Crystal; Space group; Case; Functional; Remark; Result; experimental value
orthorhombic germanium monosulfide; -; [100], [010] shear strain component = +5.4%; DFT-HSE06; -; calculated minimum direct band gap 1.691 eV; unstrained GeS (Pnma): smallest direct gap 1.59 eV (single crystal, 295 K, photoreflectance)
CBrN; P4/nmm; at 0.5 GPa; DFT (LDA); -; calculated minimum direct band gap 5.330 eV; -
PtHf3S8; No. 164; -; HSE06+D3(BJ); -; calculated minimum direct band gap 2.255 eV; -
TlCsF2; No. 38; -; optB88-vdW; doubtful: it relaxed to a cell whose proportions differ from the given one's by over 8%; calculated minimum direct band gap 3.139 eV; -
Sc2CdO4; No. 227; at a pressure of 4 GPa; optB88-vdW; -; calculated minimum direct band gap 2.974 eV; -
C4Se6; No. 14; -; HSE06+D3(BJ); -; "calculated minimum direct band gap 1.790 eV; orientationally averaged effective hole mass (harmonic average) 1.212 m_0"; -
SbNO; No. 24; -; r2SCANh; -; calculated minimum direct band gap 2.796 eV; -
NaAs3O4Br2; Amm2; -; DD-RSH-CAM+SOC; -; calculated minimum direct band gap 2.873 eV; -
C5H5Cl3Ti; P21/m; at 1.5 GPa; HSE06+D3; -; calculated minimum direct band gap 3.822 eV; -
AsCl3; R-3; at 2 GPa; HSE06+D3; -; calculated minimum direct band gap 4.746 eV; -
AuK2Rb2Br2Cl; No. 10; ε_biax = +1.2% in the (001) plane; revPBE0; -; calculated minimum direct band gap 4.598 eV; -
AlGaSrS4; No. 125; -; evGW@r2SCAN; -; calculated minimum direct band gap 5.290 eV; -
HfCe2O6; No. 164; -1% [0001] uniaxial strain; DFT-PBEsol; -; calculated minimum direct band gap 1.764 eV; -
MgCs2ClI3; No. 71; -; mBJ; -; calculated minimum direct band gap 4.401 eV; -
Mo3WS6Se2; No. 44; -; DFT-HSE06; -; calculated minimum direct band gap 1.483 eV; -
Sc2GeO4; No. 227; at a pressure of 8 GPa; DD-PBE0; -; calculated minimum direct band gap 3.530 eV; -
Ba2Zn2PBiO; Cm; -; DFT-HSE06; -; calculated minimum direct band gap 0.778 eV; -
Al2SeSCl2; No. 6; -; GW (G0W0@HSE06); -; "calculated minimum direct band gap 5.998 eV; median optical transition energy 10.07 eV"; -
In2Al3AuSe8; No. 81; -; DFT-HSE06; -; "calculated minimum direct band gap 1.684 eV; median optical transition energy 6.213 eV"; -
Cd3SbBr3; No. 6; -; M06-HF; -; calculated minimum direct band gap 6.003 eV; -
CdAu2SiS2Se2; No. 5; -; DD-PBE0; -; calculated minimum direct band gap 1.510 eV; -
LiTaF6 (lithium hexafluorotantalate); No. 132; -; r2SCAN0+SOC; -; calculated minimum direct band gap 9.265 eV; -
In2B2Al3As7; No. 160; -3% biaxial strain in (0001), no Poisson relaxation; DFT-HSE06; -; calculated minimum direct band gap 0.224 eV; -
BiAs3Se6; P21/m; -; GW (G0W0@r2SCAN); -; calculated minimum direct band gap 1.193 eV; -
SiTe (silicon monotelluride); No. 36; -; SCAN0; -; calculated minimum direct band gap 1.958 eV; -
Ga4NP2As; No. 25; lattice parameters set to Al4NP2As values; DFT-HSE06; -; calculated minimum direct band gap 1.081 eV; -
β-molybdenum disilicide; -; +3% [0001] uniaxial strain; Hartree-Fock; -; calculated minimum direct band gap 5.916 eV; -
double perovskite UMgBa2O6; -; -; DFT-PBEsol; -; calculated minimum direct band gap 2.132 eV; -
rhombohedral tungsten disulfide; -; [1-100], [11-20] shear strain component = +1.5%; GFN1-xTB (tight binding); -; calculated minimum direct band gap 2.077 eV; unstrained WS2 (3R, R3m): smallest direct gap 2.06 eV (77 K, A exciton transition energy, exciton binding not added)
AgCN; R3m; +0.5% biaxial strain in the (11-20) plane; TPSSh; -; calculated minimum direct band gap 4.708 eV; -
AuLaS2; No. 7; -; DFT-HSE06; doubtful; calculated minimum direct band gap 2.861 eV; -
LiGaCl4 (lithium tetrachlorogallate); No. 82; at a pressure of 1 GPa; DD-RSH-CAM; -; calculated minimum direct band gap 8.485 eV; -